First-principles data

DFT-LDA predicts that triclinic C10H12N2O8S2 in P-1 has a calculated Eg^dir of 3.304 eV.
DFT (PBEsol) predicts that 2H delafossite AgAlO2 (under biaxial strain of -1.2% in the (11-20) plane) has a calculated Eg^dir of 2.700 eV.
In experiments on unstrained Ga2S3 (Cc), the band gap is 3.4 eV. hybrid DFT (HSE06) gives monoclinic Ga2S3 in Cc (sheared by +2.25% between the [001] and [010] axes) a calculated Eg^dir of 2.993 eV, a directionally averaged hole effective mass (harmonic mean) of 1.000 m_e, an energy relative to the unstrained structure of 1.173 meV per atom and a shearing stress (τ) of 0.630 GPa.
hybrid DFT (HSE06) gives monoclinic ordered Cs0.5K0.5ZnSb0.75P0.25 in Cm (+2.4% [001] uniaxial strain) a calculated Eg^dir of 0.625 eV, an energy relative to the unstrained structure of 4.051 meV per atom and an applied uniaxial stress (σ > 0 for tension) of 1.676 GPa.
DFT (r2SCAN) predicts that rhombohedral Al3N2As in R32 has a calculated Eg^dir of 2.258 eV.
When LiBr (NaCl structure, Fm-3m) is measured, the band gap is 7.95 eV. DFT (PBEsol) gives wurtzite LiBr in P63mc a calculated Eg^dir of 4.823 eV.
M06 gives trigonal NaAgCdSeS in P3m1 a calculated Eg^dir of 1.529 eV.
HSE12 gives Sr2GeO2Te2 in C2/m a calculated Eg^dir of 1.616 eV.
hybrid DFT (HSE06) predicts that tetragonal AgAlGeS4 in I-4 (uniaxially strained by +2% along [001], zero transverse strain) has a calculated Eg^dir of 3.407 eV, a directionally averaged hole effective mass (harmonic mean) of 1.334 m_e and a median ħω of optical transitions of 6.890 eV.
hybrid DFT (HSE06) gives tetragonal Cs2GeCl5Br in I4mm a calculated Eg^dir of 3.277 eV.
When Mg0.25Zn0.75Te (alloy, F-43m) is measured, the band gap is 2.4 eV (UV-vis-NIR transmittance). HSE06@PBE gives trigonal ordered Mg0.25Zn0.75Te in P3m1 a calculated Eg^dir of 2.208 eV.
DFT (r2SCAN) gives cubic Rb3RhH6 in Fm-3m a calculated Eg^dir of 3.404 eV.